DFT results

Task: estimate the r2SCANh result for monoclinic Li4AuCl5 [C2/m].
Answer: volume per atom 18.2 A^3/atom

Experiment gives LiMnVF6 (P42nm) a volume of 11.72 Å³/atom (293 K, diffraction).
Task: estimate the PBE result for tetragonal LiMnVF6 [P4_2nm].
Answer: volume per atom 12.1 A^3/atom

Task: estimate the PBE result for Ba2MgAs2 [Cmc21].
Answer: volume per atom 33.0 A^3/atom

Q: What does r2SCAN+rVV10 give for orthorhombic La2InS4Cl [Pbam]?
A: The volume per atom is 22.4 A^3/atom.

Q: What does r2SCAN give for monoclinic KNiSnO4 [P2/c]?
A: The volume per atom is 14.5 A^3/atom.

Task: estimate the PBE result for hexagonal CaPt [P6_3/mmc].
Answer: volume per atom 24.7 A^3/atom

Q: What does r2SCAN+rVV10 give for tetragonal Cs2CeI4Cl2 [I4/mmm]?
A: The volume per atom is 41.7 A^3/atom.

Q: What does r2SCAN give for tetragonal Fe2Ir [I4/mmm]?
A: The volume per atom is 13.0 A^3/atom.

Measurements on Ag2Te (P21/c) find a volume of 22.56 Å³/atom (297 K, diffraction).
Task: estimate the PBE result for cubic Ag2Te [Im-3m].
Answer: volume per atom 91.9 A^3/atom

Task: estimate the r2SCAN+U result for tetragonal RbCrF3 perovskite.
Answer: volume per atom 15.3 A^3/atom

Task: estimate the r2SCAN+rVV10 result for orthorhombic Rb2CuInCl6 [Cmcm].
Answer: volume per atom 25.4 A^3/atom

Experiment gives Li2AlBO4 (P21/c) a volume of 10.18 Å³/atom (293 K, diffraction).
Task: estimate the r2SCAN result for orthorhombic Li2AlBO4 [Pmn2_1].
Answer: volume per atom 8.5 A^3/atom

In the lab, PbSiO3 (P2/c) shows a volume of 14.93 Å³/atom (diffraction).
Task: estimate the r2SCAN+rVV10 result for orthorhombic PbSiO3 [Pbcm].
Answer: volume per atom 13.3 A^3/atom

Q: What does r2SCAN give for rhombohedral La2MnNi3 [R-3m]?
A: The volume per atom is 17.3 A^3/atom.

Measurements on KTaS5 (P21/c) find a volume of 23.05 Å³/atom (diffraction).
Q: What does r2SCAN+rVV10 give for orthorhombic KTaS5 [C222_1]?
A: The volume per atom is 24.7 A^3/atom.

Q: What does r2SCAN give for DyTaRh6 [Fm-3m]?
A: The volume per atom is 15.1 A^3/atom.